Simulation summary

Q: What does EAM (force field) give for TiMo5 in P4/mmm (-1% uniaxial strain along [100])?
A: The atomic volume is 15.8 Å3/atom.

Task: estimate the PBE+D2 result for SbB₅N₆ in Amm2 (remark: doubtful: it includes the strain energy of another functional's geometry).
Answer: E_form -0.34 eV per atom

Task: estimate the revPBE+D3(BJ) result for demicheleite-(Br) (BiSBr) (+2% biaxial strain parallel to (010)) (remark: doubtful).
Answer: hole effective mass mh* harmonically averaged over directions 1.054 mₑ

Task: estimate the HSE06@PBE result for GaAlO₃ in R32.
Answer: calculated VBM–CBM gap 5.48 eV
Measurements on GaAlO3 (alloy, R-3c) find a band gap of 6.45 eV (film, XPS energy-loss onset).

Q: What does GW (G₀W₀@PBE) give for ScGaN2 in P3m1 (on the lattice of ScInN2)?
A: The calculated VBM–CBM gap is 2.14 eV.

Q: What does revPBE give for Sc3BiO6 in R3 (+1% uniaxial strain along [0001])?
A: The calculated VBM–CBM gap is 3.16 eV.

Q: What does SevenNet-l3i5+D3(BJ) (machine-learned potential) give for Al₂CO in Ima2?
A: The E_form is -1.23 eV per atom.

Task: estimate the PBE0 result for ordered Sn₀.₇₅Ge₀.₂₅S in Cm.
Answer: calculated Eg^dir 1.767 eV
In the lab, Sn0.75Ge0.25S (Pnma) shows a smallest direct gap of 1.31 eV (nanostructure, diffuse reflectance).

Task: estimate the r²SCAN result for Zn4Sn2SiGeO12 in R3 (at 10 GPa).
Answer: hole effective mass mh* harmonically averaged over directions 2.369 mₑ

Q: What does HSE06@PBE give for reidite (ZrSiO4) in I41/a (-0.5% biaxial strain in the (001) plane)?
A: The calculated Eg^dir is 6.467 eV.

Q: What does PBE give for Ba₂ZrPbO₆ in P4/mmm ((001) plane strained biaxially by +3%, remaining dimensions unchanged) (remark: doubtful)?
A: The energy difference ΔE with respect to the unstrained lattice is 23.63 meV atom⁻¹.

Task: estimate the PBE result for CrSnO₃ in R3 (remark: not the ground state).
Answer: atomic volume 11.5 Å3/atom

Q: What does PBEsol give for Sn3SiGe2 in Imm2 (+1% biaxial strain in the (001) plane) (remark: doubtful)?
A: The mean density of states in a window of roughly ±0.2 eV centred on EF is 0.094 states/eV per atom.

Task: estimate the WC result for 4H-SiC (initial space group P63mc).
Answer: C33 544.5 GPa and C44 160.1 GPa
When it is measured, the C33 is 547 GPa (4H, 298 K, Brillouin scattering) and the C44 is 163 GPa (4H, 300 K).

Q: What does r²SCAN give for HfCoSi₂ in Pmmm (at the lattice parameters of HfTiSi₂)?
A: The calculated VBM–CBM gap is 0.00 eV.

Q: What does rev-vdW-DF2 give for double perovskite Ba₂YNbO₆ (-2% biaxial strain parallel to (111))?
A: The me* is 0.61 mₑ.